Computed values

LaGa [Pm-3m, cubic] was studied in AM05, where its N(E) within ~0.2 eV of E_F equals 0.655 states/eV per atom and its mean Fermi velocity ⟨v_F⟩ equals 3.484 10⁵ m/s.
As measured, FePd3 (Pm-3m) at ambient pressure has an ordered moment of 3 μB (for Fe, neutron diffraction). Within HSEsol, L12 FePd₃ [Pm-3m, cubic] (under an applied pressure of 2.5 GPa) is found to have a N(E) within ~0.2 eV of E_F of 0.317 states/eV per atom, a spin polarisation in the vicinity of the Fermi level of -51.87 % and a maximum atom-resolved spin moment of 3.809 Bohr magnetons.